Simulation summary

Q: What does DFT (r2SCAN) give for monoclinic LiK2BO3 (C2)?
A: The highest vibration at Γ, without the longitudinal shift is 1283 cm⁻¹, the strongest Raman line between 700 and 1400 cm⁻¹ is 890 cm⁻¹, the scattering efficiency of the strongest Raman line between 700 and 1400 cm⁻¹ is 14.5 10⁻⁹ per cm and steradian, the share of the strongest Raman line between 700 and 1400 cm⁻¹ in the spectrum's area is 38 % and the scattering efficiency of all the Raman lines between 700 and 1400 cm⁻¹, longitudinal ones aside is 18.0 10⁻⁹ per cm and steradian.

Task: estimate the r2SCAN+D4 result for orthorhombic Sb4Se3 (Pnma).
Answer: highest vibration at Γ, without the longitudinal shift 222 cm⁻¹, frequency of the strongest infrared line 209 cm⁻¹, share of the strongest infrared line in the strength of all 17 %, strength of the strongest infrared line 98 km/mol per formula unit and strength per volume of all the infrared lines 2.40 km/mol per Å³

Task: estimate the r2SCAN+U result for NiSb2O4 (P42/mbc).
Answer: highest vibration at Γ, without the longitudinal shift 740 cm⁻¹

Q: What does DFT (r2SCAN) give for tetragonal ReTlO4 (I41/a)?
A: The highest vibration at Γ, without the longitudinal shift is 987 cm⁻¹, the strongest Raman line between 120 and 400 cm⁻¹ is 338 cm⁻¹, the scattering efficiency of the strongest Raman line between 120 and 400 cm⁻¹ is 208.3 10⁻⁹ per cm and steradian, the share of the strongest Raman line between 120 and 400 cm⁻¹ in the spectrum's area is 15 % and the scattering efficiency of all the Raman lines between 120 and 400 cm⁻¹, longitudinal ones aside is 420.8 10⁻⁹ per cm and steradian.

Task: estimate the DFT (r2SCAN) result for hexagonal Zn2AuCa2P3 (P63/mmc).
Answer: highest vibration at Γ, without the longitudinal shift 311 cm⁻¹, lowest optical vibration 33 cm⁻¹ and frequency of Ca in step with its own copies 170.7 cm⁻¹

Q: What does DFT (r2SCAN) give for pyrochlore Hf2Y2O7?
A: The highest vibration at Γ, without the longitudinal shift is 800 cm⁻¹, the strongest Raman line between 120 and 400 cm⁻¹ is 311 cm⁻¹, the scattering efficiency of the strongest Raman line between 120 and 400 cm⁻¹ is 165.2 10⁻⁹ per cm and steradian, the share of the strongest Raman line between 120 and 400 cm⁻¹ in the spectrum's area is 58 % and the scattering efficiency of all the Raman lines between 120 and 400 cm⁻¹, longitudinal ones aside is 200.4 10⁻⁹ per cm and steradian.

Task: estimate the DFT (r2SCAN) result for trigonal CdGeTeO6 (P312).
Answer: highest vibration at Γ, without the longitudinal shift 716 cm⁻¹, strongest Raman line between 120 and 400 cm⁻¹ 257 cm⁻¹, scattering efficiency of the strongest Raman line between 120 and 400 cm⁻¹ 25.1 10⁻⁹ per cm and steradian, share of the strongest Raman line between 120 and 400 cm⁻¹ in the spectrum's area 5 % and scattering efficiency of all the Raman lines between 120 and 400 cm⁻¹, longitudinal ones aside 43.8 10⁻⁹ per cm and steradian

Q: What does DFT (r2SCAN) give for orthorhombic Ga9Ru2Y3 (Immm)?
A: The highest vibration at Γ, without the longitudinal shift is 244 cm⁻¹, the lowest optical vibration is 81 cm⁻¹ and the frequency of Y in step with its own copies is 148.2 cm⁻¹.

Task: estimate the DFT (r2SCAN) result for tetragonal Y2BC2 (I4/mmm).
Answer: highest vibration at Γ, without the longitudinal shift 1300 cm⁻¹, lowest optical vibration 136 cm⁻¹ and root-mean-square frequency of the vibrations 497 cm⁻¹

Task: estimate the r2SCAN+rVV10 result for hexagonal ordered GaTe0.25Se0.75 (P63mc).
Answer: highest vibration at Γ, without the longitudinal shift 303 cm⁻¹, scattering efficiency of the strongest Raman line between 700 and 1400 cm⁻¹ 0.0 10⁻⁹ per cm and steradian and scattering efficiency of all the Raman lines between 700 and 1400 cm⁻¹, longitudinal ones aside 0.0 10⁻⁹ per cm and steradian

Task: estimate the DFT (r2SCAN) result for NaAgGa6 (P4/mmm).
Answer: highest vibration at Γ, without the longitudinal shift 233 cm⁻¹, lowest optical vibration 10 cm⁻¹ and frequency of Na in step with its own copies 109.7 cm⁻¹

Task: estimate the r2SCAN+U result for melilite-type CuBa2Ge2O7.
Answer: highest vibration at Γ, without the longitudinal shift 827 cm⁻¹, share of the strongest infrared line in the strength of all 23 %, strength of the strongest infrared line 1538 km/mol per formula unit and strength per volume of all the infrared lines 34.62 km/mol per Å³
When it is measured, the highest zone-centre phonon is 838 cm⁻¹ (single crystal, 300 K, polarized infrared reflectivity).

Q: What does DFT (r2SCAN) give for monoclinic Sc5CO5 (C2/m)?
A: The highest vibration at Γ, without the longitudinal shift is 650 cm⁻¹.

Q: What does DFT (r2SCAN) give for orthorhombic Au3Rh3Sc2 (Pmmm)?
A: The highest vibration at Γ, without the longitudinal shift is 224 cm⁻¹, the lowest optical vibration is 85 cm⁻¹ and the frequency of Sc in step with its own copies is 199.2 cm⁻¹.

Q: What does r2SCAN+rVV10 give for In3Se2S2 (C2/m)?
A: The highest vibration at Γ, without the longitudinal shift is 232 cm⁻¹.

Q: What does DFT (r2SCAN) give for double perovskite TiMnLa2O6?
A: The highest vibration at Γ, without the longitudinal shift is 656 cm⁻¹, the share of the strongest infrared line in the strength of all is 11 %, the strength of the strongest infrared line is 1328 km/mol per formula unit and the strength per volume of all the infrared lines is 98.47 km/mol per Å³.